Computed values

SrGa2S4 [Fddd] / GGA-PBEsol / volume: 22.9 Å^3/atom
gamma-copper monochloride, on the r2SCAN structure / PBE0 / theoretical energy gap: 3.12 eV; vs experimental value: band gap = 3.4 eV (sphalerite, 4.2 K, direct)
MgCu2-type lanthanum dialuminide / AM05 / C33: 151 GPa / C44: 44.8 GPa / C66: 44.8 GPa
pyrochlore Sn2Ta2O7, on the r2SCAN structure / G₀W₀@r2SCAN / theoretical energy gap: 2.64 eV
wüstite (iron monoxide), on the r2SCAN+U structure / r2SCAN+U with independent particles and HSE06's gap, where absorption reaches 1 per μm (remark: by direct transitions alone, 1.04 eV above the indirect gap) / theoretical opt. band gap: 3.26 eV
sodium triborate [P2_1/c] / PBE0 / enthalpy of formation: -2.49 eV/atom; vs experimental value: formation enthalpy = -2299.1 kJ/mol (monoclinic, 298 K)
Ti3GeC2 MAX phase / r2SCAN+D3 / volume: 12.1 Å^3/atom
LaOBr [P4/nmm], on the r2SCAN structure / TASK / theoretical energy gap: 5.19 eV; vs experimental value: optical gap = 5.35 eV (powder, diffuse reflectance edge)
alpha-caesium chloride / PBE+D3 (remark: without LO-TO splitting) / highest phonon wavenumber at q = 0 (without LO–TO splitting): 89 cm^-1; vs experimental value: CsCl (Pm-3m): highest zone-centre phonon = 101 cm⁻¹ (film, far-infrared transmission)
1T-chromium ditelluride / r2SCAN+D4 / longitudinal sound speed cl: 2.99 km/s / speed of sound (shear): 1.54 km/s / Debye temperature θD: 168 K
monoclinic gallium monotelluride / GGA-PBEsol / cell parameter a: 17.359 Å / lattice parameter b: 4.080 Å / unit cell dimension c: 10.443 Å / beta: 104.29 degrees; vs experimental value: a = 17.404, b = 4.077, c = 10.456 Å (on the paper's own axes)
spinel ZnSc2S4 / PBE0 / enthalpy of formation: -1.82 eV/atom
B20 PdGa / r2SCAN-L / volume: 15.2 Å^3/atom; vs experimental value: volume = 14.68 Å³/atom (295 K, diffraction)
europium(II) tungstate [I4_1/a] / LDA / cell parameter a: 5.262 Å / unit cell dimension c: 11.286 Å; vs experimental value: a = 5.411, c = 11.936 Å (scheelite type)
indium monobromide [Cmcm] / GGA-PBE (remark: of the electrons alone, at long wavelengths) / optical refractive index: 2.60 / double refraction: 0.202
CaWO4 [I41/a] / PBEsol, harmonic, on the crystal relaxed again in that / frequency of the highest optical mode at Γ with LO–TO splitting: 906 cm^-1
A-type dipraseodymium trioxide, on the r2SCAN structure / RPA / enthalpy of formation: -3.48 eV/atom; vs experimental value: formation enthalpy = -1833 kJ/mol, or -3.8 eV/atom (trigonal)
scheelite-type barium tungsten oxide [I4_1/a] / MS2 / isotropic shear modulus: 24.9 GPa / polycrystalline elastic modulus E: 65.8 GPa / orientation-averaged Poisson's ratio: 0.322 / C11: 95.9 GPa / C12: 55.8 GPa / C13: 43.4 GPa
tin hexaselenohypodiphosphate [P2_1/c] / r2SCAN, corrected for spin-orbit coupling (remark: it relaxed far from the starting structure) / enthalpy of formation: -0.28 eV/atom
marcasite FeTe2 [Pnnm] / r2SCANh / theoretical energy gap: 1.20 eV; vs experimental value: band gap = 0.35 eV (electrical transport)
wurtzite AlN [P63mc] / PBE+D3 / C33: 357 GPa / C44: 113 GPa / C66: 123 GPa; vs experimental value: C33 = 388.5 GPa (single crystal, ultrasonic pulse-echo), C44 = 125 GPa, C66 = 135 GPa (wurtzite, 300 K)
cubic perovskite potassium trifluoromagnesate / RPBE / frequency of the highest optical mode at Γ with LO–TO splitting: 481 cm^-1
B1 rubidium fluoride / PBE0 (remark: of the electrons alone, at long wavelengths) / optical refractive index: 1.40 / double refraction: 0.000; vs experimental value: refractive index = 1.394 (at 750 nm)
sodium trihydrogen selenite [P2_1/c] / vdW-DF-cx / cell parameter a: 5.791 Å / lattice parameter b: 4.772 Å / unit cell dimension c: 11.623 Å / beta: 118.32 degrees